First-principles data

We ran HSE06 on Fe2HfF8 in I-42m and found that its largest spin moment on one atom is 3.606 μB.

We ran r²SCAN on a (100) slab of MgPb6S7 in C2/m (12.9 Å film) and found that its ionization potential is 4.69 eV.

When Mo on the Zr site (MoZr) (next to 6 Au and 4 Pt) in Zr2PtAu3 in P4mm (1 in 8) is calculated with HSE06, the density of states within about 0.4 eV of the Fermi level is 0.334 states/eV per atom, the spin polarisation near the Fermi level is 15.79 %, the net spin moment of the cell is 1.788 μB and the largest spin moment on one atom is 1.640 μB.

When a (100) slab of Hf2PdCu2 in P4/mbm (13.6 Å film) is calculated with r2SCAN+SOC, the density of states within about 0.2 eV of the Fermi level is 0.785 states/eV per atom.

When Ni2PtAuBi6 in Pm is calculated with r²SCAN, the density of states within about 0.4 eV of the Fermi level is 0.442 states/eV per atom and the energy of mixing from NiAuBi3 and NiPtBi3 in the P21/m structure is -1.877 meV/atom.

When the (110) surface of RbKBrI in P4/mmm (6.9 Å film) is calculated with LDA, the ionization potential is 6.02 eV.

When Pb substituting for Ag (site 2 of 2) in Ba2Ag2Se3 in P-1 (1 in 8) is calculated with SCAN+rVV10, the net spin moment of the cell is 1 μB and the largest spin moment on one atom is 0.195 μB.

We ran LDA+U on a neutral O vacancy (2-fold site) in Ba3MnGe2O8 in P-3m1 (28-atom cell) and found that its theoretical widest gap near the Fermi level is 2.169 eV and its theoretical gap between filled and empty levels is 2.169 eV.

We ran rev-vdW-DF2 on a two-dimensional (2D) nanosheet of SnBr2 in P-3m1 (4 layers) and found that its cleavage energy is 0.19 J/m2.

When Mg3Ge2 in P4/mbm is calculated with LAK, the density of states within about 0.4 eV of the Fermi level is 0.265 states/eV per atom.

When a (100) slab of BaSbO2Cl in Cmcm (8.7 Å film) is calculated with HSE06, the theoretical smallest direct gap is 2.704 eV.

When CuFeSb in P4/nmm is calculated with PBEsol, the elastic constant C13 is 76.03 GPa, the elastic constant C33 is 211.0 GPa, the elastic constant C44 is 48.72 GPa, the largest spin moment on one atom is 2.289 μB, the Poisson's ratio (Hill average) is 0.311 and the longitudinal speed of sound in a polycrystal is 4.601 km/s. As measured, it has an ordered moment of 1.5 μB (for Fe, neutron powder diffraction).

When Ti on the Nb site (TiNb) in NbRu2Ni in P4/mmm (1 in 8) is calculated with r²SCAN, the substitution energy is -0.34 eV.

When W3MoS6Se2 in Imm2 is calculated with PBEsol+DMFT, the largest lasting moment of a d shell in the paramagnet is 0.046 μB and the largest instantaneous moment of a d shell is 1.723 μB.

We ran PBEsol on Ti3MoIr2 in Cmmm and found that its volume is 14.7 Å³/atom.

We ran MGGAC on γ′-TaCo3 and found that its density of states within about 0.4 eV of the Fermi level is 0.697 states/eV per atom.